Computed values

compound	space group	functional	result	observed
AgCuBa2	R3m, No. 160	DFT (PBEsol)	atomic volume 37 Å^3/atom	-
ScAgO2	R-3m, No. 166	DFT (PBEsol)	calculated density 4.843 g/cm³; mean nearest-neighbour (NN) spacing 2.006 Å; lattice parameter a 3.560 Å; length of lattice vector c 17.32 Å; mean distance d_avg of the 6 nearest atoms from the Ag site 2.272 Å	a = 3.211, c = 18.538 Å (3-layer polytype, powder)
V3S2	I4/mmm	rVV10	bulk modulus B 77 GPa	-
Cu2TiAs2	P-3m1	DFT (LDA)	mean density of states in a window of roughly ±0.2 eV centred on EF 0.247 states/eV per atom	-